{"compound": "Y₄As₃S", "space_group": "I4/mmm", "method": "DFT (r2SCAN)", "K0 [GPa]": 86}
{"compound": "Cs₈Cd₇In₈WF₄₈", "space_group": "Cm", "method": "DFT (r2SCAN)", "K0 [GPa]": 33}
{"compound": "Bi2O2(SO3)", "space_group": "P1", "method": "r2SCAN+rVV10", "K0 [GPa]": 56}
{"compound": "SrAg₄Ga₂", "space_group": "Cmmm", "method": "r2SCAN+rVV10", "K0 [GPa]": 74}
{"compound": "Sc₂SbTe", "space_group": "P6₃/mmc", "method": "r2SCAN+rVV10", "K0 [GPa]": 72}
{"compound": "Y₂Ni₃Zn", "space_group": "R3̄m", "method": "DFT (r2SCAN)", "K0 [GPa]": 113}
{"compound": "LaMg₁₀Pd₂", "space_group": "Fmmm", "method": "DFT (r2SCAN)", "K0 [GPa]": 49}
{"compound": "AgHg2BSe4", "space_group": "Pmn21", "method": "r2SCAN+rVV10", "K0 [GPa]": 57}
{"compound": "Mn2Ti3O8", "space_group": "C2/m", "method": "r2SCAN+U+rVV10", "K0 [GPa]": 160}
{"compound": "Re₃Co", "space_group": "P6₃/mmc", "method": "DFT (r2SCAN)", "K0 [GPa]": 354}
{"compound": "AgSbTeO₆", "space_group": "Imma", "method": "DFT (r2SCAN)", "K0 [GPa]": 135}
{"compound": "Nb2BN", "space_group": "Cmcm", "method": "DFT (r2SCAN)", "K0 [GPa]": 299}
{"compound": "DyPtIn", "space_group": "P6̄2m", "method": "DFT (r2SCAN)", "K0 [GPa]": 112}
{"compound": "La₂GdO₃", "space_group": "P3̄m1", "method": "r2SCAN+rVV10", "K0 [GPa]": 141}
{"compound": "Li₂BaBi₂", "space_group": "P4/nmm", "method": "r2SCAN+rVV10", "K0 [GPa]": 33}
{"compound": "Mg₁₇GaAl₁₁", "space_group": "Cm", "method": "DFT (r2SCAN)", "K0 [GPa]": 54}
{"compound": "Mn₂Si", "space_group": "Pnma", "method": "DFT (r2SCAN)", "K0 [GPa]": 144}
{"compound": "In₃₁VTe₁₆S₃₂", "space_group": "Cm", "method": "r2SCAN+rVV10", "K0 [GPa]": 20}
{"compound": "Hf₄In₂CN", "space_group": "P3̄m1", "method": "DFT (r2SCAN)", "K0 [GPa]": 146}
{"compound": "3R-GaSe", "experiment": "GaSe (P-6m2): bulk modulus 35.5 GPa (synchrotron X-ray diffraction in a diamond anvil cell)", "method": "r2SCAN+rVV10", "K0 [GPa]": 32}
{"compound": "Ba2HfTiO6", "space_group": "Fm-3m", "method": "DFT (r2SCAN)", "K0 [GPa]": 176}
{"compound": "SmPt₃Zn₂", "space_group": "P6/mmm", "method": "DFT (r2SCAN)", "K0 [GPa]": 163}
{"compound": "La₂MgAl₃", "space_group": "R3̄m", "method": "r2SCAN+rVV10", "K0 [GPa]": 62}
{"compound": "Zr₇N₈", "space_group": "P1̄", "method": "r2SCAN+rVV10", "K0 [GPa]": 238}
{"compound": "PdPt6Cu", "space_group": "Fm-3m", "method": "DFT (r2SCAN)", "K0 [GPa]": 250}
{"compound": "Mg₂CdSe₃", "space_group": "Cc", "method": "r2SCAN+rVV10", "K0 [GPa]": 52}
{"compound": "ZrCuSiP", "space_group": "P4/nmm", "method": "DFT (r2SCAN)", "K0 [GPa]": 146}
{"compound": "SrNi₄P₃", "space_group": "P4/mmm", "method": "DFT (r2SCAN)", "K0 [GPa]": 111}
{"compound": "In₄GeTe₄", "space_group": "I4̄", "method": "r2SCAN+rVV10", "K0 [GPa]": 31}
{"compound": "Mg₃PuN₄", "space_group": "P2/c", "method": "DFT (r2SCAN)", "K0 [GPa]": 149}
{"compound": "double perovskite Y₂NiMnO₆", "method": "DFT (r2SCAN)", "K0 [GPa]": 197}
{"compound": "Lu₃Pd₂Ga₉", "space_group": "Immm", "method": "DFT (r2SCAN)", "K0 [GPa]": 103}